With DFT-PBE, we obtain for SiC (space group P3m1) (at 2 GPa) a theoretical band gap of 0.00 eV. As measured, SiC (3C) at ambient pressure has a band gap of 2.3 eV (indirect; same value listed for 0 K and room temperature).
With DFT-PBE, we obtain for brunogeierite (GeFe₂O₄) (at 6 GPa) a density of states within about 0.4 eV of the Fermi level of 0.462 states/eV per atom, a spin polarisation near the Fermi level of -99.03 % and a largest spin moment on one atom of 3.391 μB. Measurements on GeFe2O4 (Fd-3m) find an ordered moment of 4.05 μB (for Fe, the largest amplitude of a modulated moment, at 1.8 K, by neutron diffraction, on a powder).
Calculations on ZrPtNi2Si4 (space group Pm) with TPSS yield a density of states within about 0.2 eV of the Fermi level of 0.377 states/eV per atom.
Calculations on CsRbPtCl₆ (cesium rubidium platinum chloride) (space group F-43m) (at 4 GPa) with DFT-PBEsol yield an electron effective mass of 0.54 m_e.
With DFT-PBEsol, we obtain for Zn₆SSe₅ (space group Cm) a theoretical band gap of 1.24 eV.
With DFT-PBEsol, we obtain for Au₄Ag₅Sn₃ intermetallic (space group P3m1) a lattice constant a of 4.714 Å, a lattice constant c of 11.56 Å, a density of 12.57 g/cm³ and a mean distance to the nearest neighbour of 2.853 Å.
With DFT-PBEsol, we obtain for an isolated sheet of MnPTe₃ a work function of 4.56 eV.
Calculations on CdZn3O4 (space group Amm2) with WC yield a theoretical band gap of 0.23 eV. In the lab, CdZn3O4 (alloy, P63mc) shows a band gap of 2.46 eV (film, near-band-edge luminescence).
Calculations on NaSnN (space group P63mc) with GW (G0W0@PBE) yield a theoretical smallest direct gap of 1.867 eV.
With DFT-PBE, we obtain for Ir₃Co intermetallic (space group Cmmm) (+2.25% biaxial strain in the (001) plane) a magnetic moment of 0.00 μB/atom.
With DFT-PBE, we obtain for Sn₆As₃I₂Cl (space group C2/m) (at 0.5 GPa) a density of states within about 0.4 eV of the Fermi level of 0.147 states/eV per atom.
With DFT (LDA), we obtain for L10 NiFe a density of states within about 0.2 eV of the Fermi level of 0.658 states/eV per atom, a mean Fermi velocity of 4.354 10⁵ m/s, a spin polarisation near the Fermi level of -43.64 % and a largest spin moment on one atom of 2.580 μB. Experiment gives Fe0.5Ni0.5 (alloy, Fm-3m) an ordered moment of 2.6 μB (for Fe, neutron diffraction and magnetometry).
Calculations on WMoS₂Se₂ (space group P-3m1) (+0.5% uniaxial strain along [1-100]) with GFN1-xTB (tight binding) (remark: doubtful: it relaxed to a cell whose proportions differ from the given one's by over 8%) yield an electron effective mass of 0.63 m_e.
With DFT-r2SCAN, we obtain for Fe₂Ni intermetallic (space group Fm-3m) a magnetic moment of 2.28 μB/atom.
With RPBE, we obtain for Ba₄GaTaO₈ (barium gallium tantalum oxide) (space group C2/m) (remark: doubtful) an electron effective mass of 1.40 m_e.
Calculations on Cs₂K₃LiO₂Te (space group P-4m2) with MS2 yield a theoretical smallest direct gap of 0.869 eV.
Calculations on rutile (TiO₂) (-3% biaxial strain in the (110) plane) with Buckingham (force field) yield a volume of 9.6 Å³/atom. In the lab, unstrained TiO2 (P42/mnm) shows a volume of 10.40 Å³/atom (diffraction).
Calculations on Ni₃Ag₃Sn₂ intermetallic (space group Amm2) (-3% biaxial strain in the (001) plane) with DFT-PBEsol yield a longest distance from Ni to its first shell of neighbours of 3.265 Å and a strain normal to the (001) plane of 5.535 %.
With DFT-r2SCAN, we obtain for Ba₃Zr₂SnO₉ (barium zirconium tin oxide) (space group P4/mmm) (at 3 GPa) a volume of 14.4 Å³/atom.
Calculations on Cu₁₅Al₄ intermetallic (space group P4/mmm) (-3% biaxial strain in the (001) plane) with DFT-r2SCAN yield a strain normal to the (001) plane of 4.054 %.
With DFT-PBEsol, we obtain for Ni₂Ga₃ intermetallic (space group P-3m1) a formation energy of -0.46 eV/atom.
Calculations on SnHgSeTe (space group Pmm2) (-3% uniaxial strain along [001]) with DFT-PBEsol yield a density of states within about 0.2 eV of the Fermi level of 0.225 states/eV per atom, a mean Fermi velocity of 7.133 10⁵ m/s, an energy relative to the unstrained cell of 2.688 meV/atom and a uniaxial stress, positive in tension of -1.106 GPa.
Calculations on Cd₂ZnCl₆ (cadmium zinc chloride) (space group P-3m1) with PBE+D3(BJ) (remark: doubtful) yield a hole mass (harmonic mean over directions) of 1.706 m_e.
With PET-OMat-S (machine-learned potential), we obtain for K₂Hg₃Ge₂S₈ (space group C2) a volume of 28.0 Å³/atom. As measured, it has a volume of 25.76 Å³/atom (293 K, diffraction).
With DFT-PBEsol, we obtain for Ce₂HfO₆ (cerium hafnium oxide) (space group Immm) a volume of 12.2 Å³/atom.
With DFT-PBEsol, we obtain for In₂PbP₂ (indium lead phosphide) (space group Cmcm) (+1.6% uniaxial strain along [100], other dimensions held) an energy relative to the unstrained cell of 2.284 meV/atom and a uniaxial stress, positive in tension of 1.970 GPa.
Calculations on B4N3P (space group Cm) with DFT-PBEsol yield an electron effective mass of 0.43 m_e.
With DFT-PBEsol, we obtain for YScAlN3 (space group P3m1) a shear modulus (Hill average) of 122.8 GPa, a Young's modulus (Hill average) of 306.5 GPa, an elastic constant C11 of 372.0 GPa, an elastic constant C12 of 131.2 GPa and an elastic constant C13 of 97.92 GPa.
Calculations on wurtzite GaN (space group P63mc) (+1.5% uniaxial strain along [11-20], other dimensions held) with HSE06@PBE yield a theoretical band gap of 3.07 eV. When unstrained GaN (2H, P63mc) is measured, the band gap is 3.39 eV (300 K).
Calculations on CuPt-ordered In₀.₅Ga₀.₅Sb (-2% biaxial strain in the (0001) plane) with DFT-PBEsol yield a strain normal to the (0001) plane of 1.133 %.
Calculations on LiAgFe₂O₄ (lithium silver iron oxide) (space group Imma) with DFT-r2SCAN yield a magnetic moment of 0.00 μB/atom.
With MACE-MPA-0+D3(BJ) (machine-learned potential), we obtain for Si₃CO₈ (space group C2/m) a formation energy of -1.96 eV/atom.